According to r2SCAN-L, antiperovskite Ca$_3$SnO (space group Pm$\bar{3}$m, #221) (uniaxial strain ∥ [111]: -0.75%) (remark: doubtful: the gap is so narrow that the bands may be crossed or inverted) has a computed minimum direct band gap of 0.123 eV.

At the GW (G0W0@HSE06) level, Ge4SeTe3 (space group Pm) (+1.6% uniaxial strain along [100], other dimensions held) shows a computed minimum direct band gap of 0.520 eV.

According to DFT-HSE06, CaTiGeO$_5$ (space group C2/c, #15) has a computed minimum direct band gap of 4.588 eV.

At the DFT-HSE06 level, ordered MgSe$_{0.125}$Te$_{0.875}$ (space group Fmm2, #42) ((100) in-plane biaxial strain of +0.75%) shows a computed minimum direct band gap of 3.059 eV, a hole effective mass (harmonic mean over directions) of 0.701 m_0, an E(ε) − E(0) of 0.724 meV per atom and an average in-plane normal stress (+ tensile, − compressive) of 0.483 GPa.

At the DFT-HSE06 level, chalcopyrite AgGaSe$_2$ (+3.38% shear, axes [001] and [110]) shows a computed minimum direct band gap of 1.436 eV, a median optical transition energy of 5.858 eV, an E(ε) − E(0) of 2.268 meV per atom and a shear stress component of 0.860 GPa. In experiments on unstrained AgGaSe2 (I-42d), the band gap is 1.83 eV (direct).

According to DFT-HSE06, monoclinic PbLaAgSe₃ (space group P2₁/m) has a computed minimum direct band gap of 2.007 eV and a median optical transition energy of 4.535 eV.

According to PBE0, MgHgCdS3 (space group P3m1) has a computed minimum direct band gap of 2.322 eV.

According to HSEsol, a 2D slab of ScCl$_3$ has a computed minimum direct band gap of 5.419 eV.

According to r2SCAN+D3(BJ), C12H9NOS2 (space group P21/c) (at 2 GPa) has a computed minimum direct band gap of 2.601 eV.

At the DFT-PBEsol level, InGaB2N4 (space group P3m1) shows a computed minimum direct band gap of 0.559 eV.

At the HSE06+D3 level, C$_{16}$H$_{11}$N$_3$ (space group P$\bar{1}$, #2) shows a computed minimum direct band gap of 2.632 eV.

According to evGW0@PBEsol, Cd$_5$OTe$_4$ (space group I$\bar{4}$m2, #119) (uniaxial strain ∥ [001]: -2.4%) has a computed minimum direct band gap of 1.076 eV.

According to B1WC, delafossite ScCuO$_2$ (space group R$\bar{3}$m, #166) (+4.5% equibiaxial strain in (0001), other strain components zero) has a computed minimum direct band gap of 3.673 eV. Measurements on unstrained ScCuO2 (3-layer polytype, R-3m) find an optical gap of 3.88 eV (powder, UV-vis absorption spectra).

According to DFT-HSE06, BaAu$_2$HfTe$_4$ (space group I222, #23) has a computed minimum direct band gap of 1.967 eV.

According to DFT-PBEsol, a 2D slab of AlB$_3$N$_2$P$_2$ has a computed minimum direct band gap of 2.246 eV.

At the HSE06+D3 level, SiCl$_3$ (space group R$\bar{3}$, #148) ((0001) in-plane biaxial strain of -2.4%) shows a computed minimum direct band gap of 6.567 eV, a hole effective mass (harmonic mean over directions) of 2.641 m_0, an E(ε) − E(0) of 1.946 meV per atom and an average in-plane normal stress (+ tensile, − compressive) of -0.373 GPa.

At the DFT-PBEsol level, K$_2$TeBr$_4$I$_2$ (space group C2/m, #12) ((010) in-plane biaxial strain of -3%) shows a computed minimum direct band gap of 2.010 eV.

According to HSE06+D3, In$_5$GaSe$_6$ (space group Cm, #8) (+2% equibiaxial strain in (001), other strain components zero) has a computed minimum direct band gap of 0.950 eV, an E(ε) − E(0) of 6.429 meV per atom and an average in-plane normal stress (+ tensile, − compressive) of 1.712 GPa.

At the HSE06+D3(BJ) level, C$_6$H$_{14}$N$_4$O$_4$S$_2$ (space group P$\bar{1}$, #2) shows a computed minimum direct band gap of 3.681 eV.

According to r2SCAN+D3(BJ), C$_2$H$_5$N$_3$S$_3$ (space group Cc, #9) has a computed minimum direct band gap of 1.910 eV.

According to DFT-HSE06, Zn7PbSe7Te (space group P3m1) has a computed minimum direct band gap of 1.609 eV.

According to DFT-HSE06, SrSi2-type BaSi$_2$ has a computed minimum direct band gap of 0.384 eV. Measurements on BaSi2 (Pnma) find a smallest direct gap of 1.39 eV (film, 500 nm, 295 K, direct absorption edge from photocurrent spectrum).

According to HSE06+D3, TaNbI6Br2 (space group C2) (-1.5% uniaxial strain along [010]) has a computed minimum direct band gap of 0.812 eV, an E(ε) − E(0) of 1.810 meV per atom and a stress along the uniaxial loading direction (positive for tension) of -1.055 GPa.

According to DFT-HSE06, PbTiGeO$_5$ (space group C2/c, #15) has a computed minimum direct band gap of 3.201 eV.